Task: estimate the r²SCAN with independent particles and rev-vdW-DF2's gap result for rhombohedral Br2 C1 La2 [R3̄m].
Answer: electronic permittivity by independent particles 8.85 and spread of the onset of absorption between polarisations 0.56 eV

Q: What does r²SCAN with independent particles and r²SCAN's gap give for CdP2 [Pna21]?
A: The electronic permittivity by independent particles is 9.20 and the spread of the onset of absorption between polarisations is 0.01 eV.
In the lab, CdP2 (tetragonal) shows an electronic permittivity of 8.1 (single crystal, in the basal plane, 300 K, infrared reflectivity oscillator fit).

Task: estimate the r²SCAN with independent particles and HSE06's gap result for orthorhombic gallium antimonate [P2₁2₁2] (gap: HSE06, wavelength: 532, thickness: 500).
Answer: electronic permittivity by independent particles 3.83

Q: What does r²SCAN+rVV10 with independent particles and HSE06's gap give for monoclinic gold(III) phosphate [C2/c]?
A: The electronic permittivity by independent particles is 3.84, the Abbe number is 19.0, the spread of the onset of absorption between polarisations is 0.13 eV and the absorption coefficient at 589 nm is 0.00 per μm.

Q: What does r²SCAN with independent particles and r²SCAN's gap give for tetragonal As2 Ca3 H4 Zn2 [I4/mmm]?
A: The electronic permittivity by independent particles is 8.01 and the spread of the onset of absorption between polarisations is 0.38 eV.

Task: estimate the r²SCAN with independent particles and HSE06's gap result for SrMg2N2 [P-3m1].
Answer: electronic permittivity by independent particles 5.02, Abbe number 11.0, spread of the onset of absorption between polarisations 0.03 eV, limiting solar efficiency of a film 500 nm thick 5.3 % and absorption coefficient at 589 nm 0.00 per μm

Task: estimate the r²SCAN with independent particles and HSE06's gap result for monoclinic O6 Sb2 W1 [Pc] (gap: HSE06, wavelength: 1310, thickness: 500).
Answer: electronic permittivity by independent particles 5.29

Task: estimate the r²SCAN+rVV10 with independent particles and HSE06's gap result for monoclinic Br4 Cl1 Cs1 [P2₁/m].
Answer: electronic permittivity by independent particles 4.40, Abbe number 8.7, spread of the onset of absorption between polarisations 1.45 eV, limiting solar efficiency of a film 500 nm thick 1.8 % and absorption coefficient at 589 nm 0.00 per μm

Task: estimate the r²SCAN+rVV10 with independent particles and HSE06's gap result for tetragonal Au1 Br1 Cl2 Cs1 [I4/mmm].
Answer: electronic permittivity by independent particles 7.77, spread of the onset of absorption between polarisations 0.72 eV and absorption coefficient at 589 nm 50.70 per μm

Q: What does an independent-particle absorption spectrum (r²SCAN, shifted to HSE06's gap) give for orthorhombic Ag1 Na1 O2 [Cmcm]?
A: The electronic permittivity by independent particles is 4.73, the long-wave birefringence by independent particles is 0.804, the long-wave refractive index by independent particles is 2.18, the spread of the onset of absorption between polarisations is 0.59 eV and the calculated height of the onset of absorption above the band gap is 0.79 eV.

Q: What does an independent-particle absorption spectrum (r²SCAN, shifted to HSE06's gap) give for orthorhombic Cl1 Cu1 Hg1 Se1 [Pbam]?
A: The electronic permittivity by independent particles is 6.55, the long-wave birefringence by independent particles is 0.372, the long-wave refractive index by independent particles is 2.56, the spread of the onset of absorption between polarisations is 0.37 eV and the calculated height of the onset of absorption above the band gap is 0.35 eV.

Q: What does r²SCAN+rVV10 with independent particles and HSE06's gap give for orthorhombic stannous sulfide [Cmc2₁]?
A: The electronic permittivity by independent particles is 24.39, the spread of the onset of absorption between polarisations is 0.00 eV, the limiting solar efficiency of a film 30 nm thick is 8.8 % and the absorption coefficient at 589 nm is 41.73 per μm.
Measurements on SnS (Pnma) find an electronic permittivity of 19 (single crystal, along b, 300 K, oscillator fit to polarised far-infrared reflectivity).